Simulation summary

SnGe6C (No. 6) by DFT-HSE06 -> enthalpy of formation 0.36 eV/atom
ordered CsSnCl2.5I0.5 (No. 38) by MACE-MPA-0 (machine-learned potential) (remark: without LO-TO splitting) -> ω_max(Γ) 251 cm⁻¹
ordered Hg0.5Cd0.5Se (No. 160) by DFT-HSE06 -> calculated Eg^dir 0.449 eV
Au2HPS4 (P1), +1% biaxial strain in the (001) plane by DFT-r2SCAN -> static εr 5.4
AlPdCuZr (No. 216) by DFT-r2SCAN -> electronic DOS in a window of about ±0.2 eV centered on the Fermi energy 0.379 states/eV per atom, mean Fermi velocity ⟨vF⟩ 4.715 10⁵ m/s, direction-averaged Drude plasma frequency 3.834 eV, directionally averaged resistivity–mean free path product 17.27 10⁻¹⁶ Ω m²
ordered Mg0.5Zn0.5O (No. 122) by DFT-PBEsol (remark: without LO-TO splitting) -> ω_max(Γ) 540 cm⁻¹
CoLaP (No. 109), biaxial ε∥ = -0.8%, (001) plane by DFT-r2SCAN -> a-axis lattice constant 4.043 Å, unit cell dimension c 13.69 Å, density ρ 6.793 g cm⁻³, average nearest-neighbor distance ⟨dNN⟩ 2.533 Å, smallest first-neighbour distance of cobalt 2.308 Å, longest center-to-vertex distance in the Co coordination polyhedron 2.309 Å
MnCdS2 (No. 25) by PBEsol+SOC (remark: not the ground state) -> magnetic moment per atom 1.25 μB per atom
AuAgNb (No. 194) by MACE-MPA-0 (machine-learned potential) -> K0 157 GPa
ZrHf2S2Se4 (No. 12), biaxial ε∥ = -3%, (001) plane by PET-OMat-S+D3(BJ) (machine-learned potential) -> V/N 22.6 Å³ per atom
InGa6P7 (R3m), -2% biaxial strain in the (0001) plane by DSH+SOC -> calculated energy gap 1.75 eV
ordered Cs0.5K1.5S (No. 115) by DFT-HSE06 -> V/N 37.2 Å³ per atom
HfK2Cl4Br2 (No. 87) by DFT-PBEsol -> static εr 7.7
Ta2C (No. 58) by r2SCAN+D3(BJ)+SOC -> V/N 13.6 Å³ per atom; vs measured: Ta2C (P-3m1): volume = 13.77 Å³/atom (293 K, diffraction)
Pd2P (No. 225), same cell size and shape as Cu2P by OFR2 -> calculated energy gap 0.00 eV
AlHg2CuSe4 (No. 121) by r2SCANh+SOC -> calculated Eg^dir 0.779 eV
PtNi4 (I4/m) by BLYP -> magnetic moment per atom 0.56 μB per atom
Al2Ru3Mo (No. 123) by LDA (VWN) -> electronic DOS in a window of about ±0.2 eV centered on the Fermi energy 0.658 states/eV per atom
CoW (No. 51), biaxial ε∥ = +1.5%, (001) plane by LDA+SOC -> V/N 12.6 Å³ per atom
SrLi2O2 (No. 164) by DFT-PBEsol -> elastic stiffness c13 54.75 GPa, elastic stiffness c33 184.5 GPa, elastic stiffness c44 63.44 GPa, VRH Poisson's ratio 0.235, longitudinal wave velocity of the polycrystalline aggregate 6.469 km/s, isotropic aggregate VS 3.809 km/s
ZnNb4SiC2 (No. 187) by SevenNet-0 (machine-learned potential) (remark: without LO-TO splitting) -> ω_max(Γ) 587 cm⁻¹
Ca3S2Se (No. 164) by r2SCANh -> calculated energy gap 3.19 eV
Mg3Rb2CsH9 (No. 160) by DFT-PBEsol -> static εr 8.5
PdAuZn (I4mm), +2.25% biaxial strain in the (001) plane by DFT (LDA) -> V/N 14.6 Å³ per atom